Compound	Space group	System	lab value	Functional	Remark	Result
GaInTe3	Cc	(010) facet, 19.2 Å film	-	HSE06	-	calculated Eg^dir 1.671 eV
CoIr3	I4/mmm	(100) facet, 5.6 Å film	-	PET-OMat-S (machine-learned potential)	-	surface energy per unit area 2.80 J m⁻²
Mg4Ag3Sn	R-3m	neutral Ag-on-Mg antisite (next to 7 Ag, 6 Mg and 1 Sn), 32-atom cell, from the pure elements	-	TM	doubtful: it includes the strain energy of another functional's geometry	defect formation enthalpy ΔHf 0.29 eV
SnBaO3	C2/c	(001) facet, 11.0 Å film	-	BLYP	doubtful: it includes the strain energy of another functional's geometry	surface energy per unit area 0.42 J m⁻²
In2S3	Imm2	-	In2S3 (beta, tetragonal, I41/amd): band gap 2.0 eV (single crystal, optical absorption)	PBEsol	-	calculated bandgap 0.71 eV
Sb6S4Te5	Cm	sheet, 1 layer	-	mBEEF	doubtful: it includes the strain energy of another functional's geometry	formation enthalpy -0.11 eV atom⁻¹
PdCo6	I4/mmm	(100) facet, 5.1 Å film	-	r2SCAN	-	maximum atom-resolved spin moment 2.111 Bohr magnetons
TaPt3Ni	C2/c	(001) surface, 4.4 Å film	-	r2SCAN	-	work function Φ 5.17 eV
In5Ga3S8	Cm	-	-	TM	-	calculated bandgap 1.05 eV
Ca3PClIBr	Pmmm	-	-	QSGW	-	calculated bandgap 3.58 eV
Ga4P3Sb	Amm2	-	-	r²SCAN+D3(BJ)-ATM	-	calculated max. energy gap near EF 0.499 eV; calculated E_gap (HOMO-LUMO) 0.499 eV
hexagonal WSi2	P6222	Ru substituting for Si, 5.56% Ru	-	HSE06	-	calculated E_gap (HOMO-LUMO) 0.000 eV
CdHgZn2Se4	Pm	neutral Se vacancy (next to 2 Cd, 1 Hg and 1 Zn), 32-atom cell, from the pure elements	-	SevenNet-0+D3(BJ) (machine-learned potential)	-	defect formation enthalpy ΔHf 1.45 eV
Sr4As2Te	I41/amd	neutral As vacancy, 28-atom cell	-	LC-ωPBE	-	net spin magnetic moment per cell 1 Bohr magnetons; maximum atom-resolved spin moment 0.012 Bohr magnetons
BiCaSrKO5	Imm2	-	-	HSE06	-	average volume per atom 16.1 Å3/atom
Li2KAs	Pmmn	-	-	MS2	-	calculated Eg^dir 1.177 eV